Calculated properties

We ran r2SCAN+rVV10 on K4Cu11Se13 (I-42m) and found that its mean atomic volume is 22.4 Å^3/atom.

We ran LAK on NaMg4AlP4 (P-3m1) and found that its mean atomic volume is 20.1 Å^3/atom.

We ran r²SCAN on LiNbO3-type ZnGeO3 and found that its mean atomic volume is 9.5 Å^3/atom.

We ran PBE on LaBeSi (P6_3/mmc) and found that its mean atomic volume is 20.4 Å^3/atom.

When Ca2Pd2H5 (P4/mmm) is calculated with r2SCAN+rVV10, the mean atomic volume is 11.0 Å^3/atom.

When CoMnN2 (R-3m) is calculated with r²SCAN, the mean atomic volume is 8.4 Å^3/atom.

When Na2CdF4 (I-42d) is calculated with r²SCAN, the mean atomic volume is 11.9 Å^3/atom.

When orthorhombic CsAgCl2 is calculated with r²SCAN, the mean atomic volume is 30.1 Å^3/atom. As measured, CsAgCl2 (Cmcm) has a volume of 29.84 Å³/atom (diffraction).

We ran r²SCAN on HfTiRu2 (R-3m) and found that its mean atomic volume is 15.7 Å^3/atom.

We ran r²SCAN on Bi2Ir2O7 pyrochlore and found that its mean atomic volume is 12.5 Å^3/atom.

We ran r²SCAN on rock-salt LaN (Fm-3m) and found that its mean atomic volume is 18.7 Å^3/atom. When it is measured, the volume is 18.30 Å³/atom (diffraction).

We ran r²SCAN on Cd(SCN)2 (C2/m) and found that its mean atomic volume is 19.9 Å^3/atom.